First-principles data

## 15R-SiC (R3m), +0.8% biaxial strain in the (11-20) plane
DD-PBE0 results
calculated energy gap: 2.8 eV
experiment: unstrained SiC (15R, R3m): band gap = 3.0 eV (indirect)

## Ca2AlTaO6 (R-3)
r²SCAN results
atomic volume: 11 A^3/atom

## Gd3MoO6 (R-3, no. 148)
PET-OMat-S (machine-learned potential) results
GH: 52.05 GPa
Young's modulus E in the Hill approximation: 138.4 GPa
elastic constant C11: 222.0 GPa
elastic constant C12: 93.30 GPa
elastic constant C13: 108.2 GPa
elastic constant C33: 165.5 GPa

## kotulskite (PdTe), (10-10)-plane biaxial strain: -2.4%
HSE results
atomic volume: 21 A^3/atom
experiment: unstrained PdTe (P63/mmc): volume = 21.17 Å³/atom (diffraction)